BaPdBi in P63/mmc, No. 194 was studied in r2SCAN+rVV10, where its heat of formation equals -0.84 eV per atom.

Within r2SCAN meta-GGA, NaCrSe2 in R-3m, No. 166 is found to have a heat of formation of -1.10 eV per atom.

Within HSE06 hybrid DFT, K4CaZnO4 in I222, No. 23 is found to have a heat of formation of -1.51 eV per atom.

Ca2NiAs in Amm2, No. 38 was studied in r2SCAN meta-GGA, where its heat of formation equals -0.71 eV per atom.

Ba2TlN in Cmcm, No. 63 was studied in r2SCAN+rVV10, where its heat of formation equals -0.59 eV per atom.

InGaSbSe2 in R-3m, No. 166 was studied in r2SCAN+rVV10, where its heat of formation equals -0.48 eV per atom.

Within r2SCAN+rVV10, Ta3SiC2S4 in P-3m1, No. 164 is found to have a heat of formation of -0.85 eV per atom.

Within r2SCAN meta-GGA, BaGaH5 in F-43m, No. 216 is found to have a heat of formation of -0.32 eV per atom.

BaPt2Ge2 in P4/nmm, No. 129 was studied in r2SCAN+rVV10, where its heat of formation equals -0.81 eV per atom.

Within r2SCAN meta-GGA, Sr4NiPdCu2 in Pm is found to have a heat of formation of -0.20 eV per atom.

Within DFT (PBEsol), Zr2SeS2 in C2/m is found to have a heat of formation of -1.63 eV per atom.

NaSrN in P4/nmm, No. 129 was studied in rev-vdW-DF2, where its heat of formation equals -0.21 eV per atom.

Within r2SCAN meta-GGA, NaTlSe2 in R-3m is found to have a heat of formation of -0.66 eV per atom.

Within DFT-LDA, MgAlSb in I4/mmm is found to have a heat of formation of -0.09 eV per atom.

Within r2SCAN meta-GGA, CaAsO2Cl in P21/m, No. 11 is found to have a heat of formation of -2.18 eV per atom.

LiPt2 in Fd-3m was studied in r2SCAN meta-GGA, where its heat of formation equals -0.47 eV per atom.

AgBi2 in R3m, No. 160 was studied in r2SCAN meta-GGA, where its heat of formation equals 0.22 eV per atom.

As measured, Co2MnAl (alloy, Pm-3m) has a formation enthalpy of -110.4 kJ/mol, or -0.2861 eV/atom (298 K, high-temperature direct synthesis calorimetry). Within r2SCAN meta-GGA, L21 Co2MnAl is found to have a heat of formation of -0.36 eV per atom.

Within r2SCAN+D4, HgAs2 in P-3m1, No. 164 is found to have a heat of formation of 0.02 eV per atom.

Within r2SCAN meta-GGA, W4CrSiB2 in I4/mcm is found to have a heat of formation of -0.33 eV per atom.

Within HSE06 hybrid DFT, Pb2Pt3Se6 in P3m1, No. 156 is found to have a heat of formation of -0.47 eV per atom.

Pd5SnAs in P4/mmm, No. 123 was studied in r2SCAN meta-GGA, where its heat of formation equals -0.48 eV per atom.

Y4Ag3Si in P4/mmm, No. 123 was studied in r2SCAN meta-GGA, where its heat of formation equals -0.42 eV per atom.

Within r2SCAN+rVV10, NaTlB2S6 in P1, No. 1 is found to have a heat of formation of -0.58 eV per atom.